Computed values

| Crystal | Symmetry | System | Method | Remark | Result | experiment |
|---|---|---|---|---|---|---|
| tetragonal ordered LiIn₀.₅Ga₀.₅Te₂ | I4̄ | - | PET-OMat-S (machine-learned potential) | - | elastic constant C44 16.76 GPa; Poisson's ratio (Hill average) 0.289; longitudinal speed of sound in a polycrystal 3.005 km/s; transverse speed of sound in a polycrystal 1.636 km/s; elastic Debye temperature 170.3 K | - |
| tetragonal Hf₂RhAu₃ | P4mm | - | SevenNet-0 (machine-learned potential) | - | volume 18.1 Å³/atom | - |
| tetragonal Mg₂YAu₂ | I4/mmm | - | DFT-LDA | - | formation energy -0.62 eV/atom | - |
| hexagonal LaIrZn | P6̄m2 | - | optB88-vdW | doubtful | mean Fermi velocity 3.619 10⁵ m/s | - |
| monoclinic Sc₂Hf₂O₇ | C2/m | - | r²SCAN | - | lowest optical phonon at the zone centre (negative if imaginary) 38.66 cm⁻¹ | - |
| tetragonal Y₃Ir₂Pd | P4/mmm | - | HSE | - | volume 20.3 Å³/atom | - |
| tetragonal ordered Sc₀.₂₅Ga₀.₂₅Al₀.₅N | P4mm | 2 GPa | M08-HX | - | theoretical band gap 4.68 eV | - |
| 2H-WSe2 | P63/mmc | +4.5% shear strain between [11-20] and [0001] | GFN1-xTB (tight binding) | doubtful: it relaxed to a cell whose proportions differ from the given one's by over 8%; without LO-TO splitting | highest zone-center phonon 311 cm-1 | unstrained WSe2 (P63/mmc): highest zone-centre phonon = 310 cm⁻¹ (resonant Raman scattering) |
| R-Nb₂O₅ | C2/m | -1% [001] uniaxial strain | r²SCAN | - | lattice constant a 12.93 Å; lattice constant b 3.826 Å; lattice constant c 3.943 Å; density 4.525 g/cm³; mean distance to the nearest neighbour 1.858 Å; shortest distance from Nb to its first shell of neighbours 1.781 Å | unstrained Nb2O5 (phase not stated): density = 4.47 g/cm³ (theoretical (fully dense)) |
| rhombohedral ordered In₀.₄Al₀.₆As₀.₄Sb₀.₆ | R3m | biaxially strained by -4.5% in the (0001) plane, cell otherwise fixed | evGW@r2SCAN | - | theoretical band gap 1.56 eV | - |
| HfZrTa2Ge2 | I4mm | - | r²SCAN | - | density of states within about 0.2 eV of the Fermi level 0.400 states/eV per atom | - |
| cubic PdRhIn₂ | Fm3̄m | - | DFT-LDA | - | formation energy -0.48 eV/atom | - |